{"compound": "KP3", "space_group": "I4/mcm", "method": "DFT (r2SCAN)", "calculated smallest direct gap [eV]": 1.451}
{"compound": "KBC", "space_group": "P63/mmc", "method": "hybrid DFT (HSE06)", "calculated smallest direct gap [eV]": 1.645}
{"compound": "TaLiSe₂", "space_group": "P-6m2, no. 187", "method": "PBE0-1/3", "calculated smallest direct gap [eV]": 2.882}
{"compound": "CsHgInF6", "space_group": "P312", "method": "hybrid DFT (HSE06)", "calculated smallest direct gap [eV]": 5.065}
{"compound": "NaYLuF7", "space_group": "Amm2", "method": "HSE12", "calculated smallest direct gap [eV]": 8.709}
{"compound": "HfK₂F₄BrCl", "space_group": "Cm, no. 8", "system": "pressurized to 3 GPa", "method": "N12-SX", "calculated smallest direct gap [eV]": 6.655}
{"compound": "ScGa3Al2N6", "space_group": "P-4m2", "method": "hybrid DFT (HSE06)", "calculated smallest direct gap [eV]": 3.794}
{"compound": "wurtzite beryllium selenide", "method": "M11", "calculated smallest direct gap [eV]": 9.565, "observed": "BeSe (zincblende, F-43m): smallest direct gap 5.5 eV (direct gap at zone centre)"}
{"compound": "CdRb₂F₂Cl₂", "space_group": "I4/mmm, no. 139", "system": "pressurized to 6 GPa", "method": "DFT-PBEsol", "calculated smallest direct gap [eV]": 4.333}
{"compound": "aluminum telluride", "space_group": "I4₁md, no. 109", "method": "hybrid DFT (HSE06)", "calculated smallest direct gap [eV]": 2.625, "observed": "Al2Te3 (hexagonal, P63mc): band gap 2.3 eV"}
{"compound": "anatase-type TaNO", "system": "-4.5% (001) biaxial strain, out-of-plane dimension fixed", "method": "TASK", "calculated smallest direct gap [eV]": 2.975, "observed": "unstrained TaNO (C2/m): smallest direct gap 2.59 eV (powder, optical)"}
{"compound": "Al₂GaIn₂Sb₅", "space_group": "Imm2, no. 44", "method": "SCAN+rVV10", "calculated smallest direct gap [eV]": 0.490}
{"compound": "Bi₂Na₂O₂SSe", "space_group": "P4mm, no. 99", "system": "-0.75% [001] uniaxial strain", "method": "hybrid DFT (HSE06)", "calculated smallest direct gap [eV]": 2.066}
{"compound": "ordered BeSe₀.₄Te₀.₆", "space_group": "I-4m2, no. 119", "system": "pressurized to 6 GPa", "method": "sX-LDA", "calculated smallest direct gap [eV]": 2.065}
{"compound": "Au2HPS4", "space_group": "P1", "method": "SOGGA11-X", "calculated smallest direct gap [eV]": 4.978}
{"compound": "CdCu₂Cl₄", "space_group": "P-42m, no. 111", "method": "hybrid DFT (HSE06)", "calculated smallest direct gap [eV]": 2.465}
{"compound": "Ga₂Al₄P₃Bi₃", "space_group": "P-4m2, no. 115", "method": "hybrid DFT (HSE06)", "calculated smallest direct gap [eV]": 0.559}
{"compound": "Ag₂RbFrTe₂", "space_group": "P-3m1, no. 164", "method": "TPSS", "calculated smallest direct gap [eV]": 0.532}
{"compound": "HfZnN₂", "space_group": "I4₁/amd, no. 141", "method": "DFT (r2SCAN)", "calculated smallest direct gap [eV]": 2.246}
{"compound": "CoSF", "space_group": "P3m1, no. 156", "system": "constrained to the IrSF lattice", "method": "hybrid DFT (HSE06)", "calculated smallest direct gap [eV]": 2.878}
{"compound": "SiO2", "space_group": "C2", "system": "-0.8% biaxial strain in the (010) plane", "method": "DFT-PBEsol", "calculated smallest direct gap [eV]": 5.714, "observed": "unstrained SiO2 (P42/mnm): optical gap 8.75 eV (single crystal, 290 K, optical absorption threshold)"}
{"compound": "ZrHfGe₂O₈", "space_group": "I-4m2, no. 119", "system": "-3% (100) biaxial strain", "method": "DFT-PBEsol", "calculated smallest direct gap [eV]": 4.681}
{"compound": "Ca₃SrTe₂S₂", "space_group": "Cmmm, no. 65", "system": "-0.75% (001) biaxial strain", "method": "r2SCANh+SOC", "calculated smallest direct gap [eV]": 2.583}
{"compound": "SrBi2O6", "space_group": "P-31m", "system": "+4.5% biaxial strain in the (10-10) plane, other dimensions held", "method": "SCAN+rVV10", "calculated smallest direct gap [eV]": 1.523}
{"compound": "In7AlP8", "space_group": "F-43m", "method": "hybrid DFT (HSE06)", "calculated smallest direct gap [eV]": 1.712, "hole mass (harmonic mean over directions) [m_e]": 0.219}
{"compound": "Sr3SSe2", "space_group": "Immm", "method": "DSH", "calculated smallest direct gap [eV]": 4.218}
{"compound": "Rb₃TeF", "space_group": "Pm-3m, no. 221", "system": "+3% (001) biaxial strain", "method": "DFT-PBEsol", "calculated smallest direct gap [eV]": 1.902}
{"compound": "HfNa₂Cs₂Te₄", "space_group": "C222, no. 21", "method": "DFT (LDA)", "calculated smallest direct gap [eV]": 1.808}
{"compound": "Cd₃Hg₃S₅Se", "space_group": "P3m1, no. 156", "method": "TASK", "calculated smallest direct gap [eV]": 0.672}
{"compound": "WBa₂O₅", "space_group": "Pnma, no. 62", "method": "r2SCAN+D3(BJ)-ATM+SOC", "calculated smallest direct gap [eV]": 3.303, "observed": "band gap 3.9 eV (powder, UV-vis diffuse reflectance)"}
{"compound": "Ag₂Se₃Mo₃O₁₆", "space_group": "C2, no. 5", "method": "DFT-PBEsol", "calculated smallest direct gap [eV]": 2.122}
{"compound": "BaGeF₄", "space_group": "Amm2, no. 38", "method": "DD-r2SCANH", "calculated smallest direct gap [eV]": 8.076}